Simulation summary

Within hybrid DFT (HSE06), Ga2Al2NP3 (Cm, No. 8) is found to have an effective mass of electrons of 0.33 m₀.

Within r2SCAN+rVV10, tetragonal CHN (under 4 GPa pressure) is found to have an effective mass of electrons of 1.05 m₀.

Within GLLB-SC, MgCdTe2 (P-4m2, No. 115) is found to have an effective mass of electrons of 0.16 m₀.

C10H10F6IN2P (C2/m) (-1.5% biaxial strain in the (100) plane) was studied in r2SCAN+D4 (remark: doubtful), where its effective mass of electrons equals 2.39 m₀.

Within WC, AuSb3O6 (P2/m, No. 10) (under 10 GPa pressure) is found to have an effective mass of electrons of 1.29 m₀.

Within DFT (r2SCAN), InSiO3 (P-31m, No. 162) (-2% axial strain in the [1-100] direction) is found to have an effective mass of electrons of 0.35 m₀.

Within AM05, Na2AlH5 (P4/mmm) (+3.6% biaxial strain in the (110) plane) is found to have an effective mass of electrons of 0.43 m₀.

Measurements on ZnO (P63mc) find an electron mass of 0.24 mₑ. wurtzite ZnO (P63mc) was studied in DFT (r2SCAN), where its effective mass of electrons equals 0.19 m₀.

SnHg3S4 (P-43m, No. 215) ((001) biaxial strain, ε_∥ = +2%, ε_⊥ = 0) was studied in v2-sregTM, where its effective mass of electrons equals 0.32 m₀.

YSb2O4Cl (P4/mmm) was studied in DFT (r2SCAN), where its effective mass of electrons equals 0.28 m₀.

Within DFT (r2SCAN), C4H5F2NO2 (P21/c, No. 14) (under 3 GPa pressure) is found to have an effective mass of electrons of 3.76 m₀.

Bi2Si2O7 (C2/m, No. 12) ((001) plane strained biaxially by +1%) was studied in hybrid DFT (HSE06), where its effective mass of electrons equals 0.76 m₀.